First-principles data

PET-MAD-S 1.6 (machine-learned potential) predicts that Ni₂CrMo [P4/mmm] ((001) plane strained biaxially by -1.2%) has a mean atomic volume of 11.7 A^3/atom.
PBEsol gives AlGa₄SbAs₄ [R3m] a volumetric mass density of 5.051 g/cc, a mean nearest-neighbour distance of 2.469 Å, a unit cell dimension a of 4.074 Å, a c-axis length of 49.91 Å and a mean distance between the antimony site and the 4 closest atoms of 2.581 Å.
HSE06@PBE gives alpha-silicon nitride ([0001] axis strained by +2.4%, remaining dimensions unchanged) a theoretical Eg of 6.17 eV. Experimentally, unstrained Si3N4 (P31c) has an optical gap of 5.6 eV (powder, diffuse reflectance edge).
PBE predicts that a sheet of SnSe has a unit cell dimension a of 4.291 Å, a lattice constant b of 4.407 Å, a mean nearest-neighbour distance of 2.724 Å and an out-of-plane distance between the outermost atoms of 2.763 Å.